Pd6GeSi2 (P-6), -1% uniaxial strain along [0001] by DFT (r2SCAN) (remark: doubtful: the k-mesh, or the interpolation on it, may be too coarse) → mean density of states in a window of roughly ±0.2 eV centred on EF 0.203 states/eV per atom
L10 FePd (P4/mmm) by DFT (PBEsol) → net magnetization 1.61 Bohr magnetons per atom [measured: Fe0.5Pd0.5 (alloy, Fm-3m): saturation moment per atom 1.604 μB]
Pt3Hg3Ga2 (Pm) by PET-OMat-S (machine-learned potential) → E_f -0.18 eV/atom
Na3CuI4 (R-3m) by PET-OMat-S (machine-learned potential) → C11 -24.85 GPa, C12 70.92 GPa, C13 13.06 GPa, C33 35.35 GPa, C44 1.29 GPa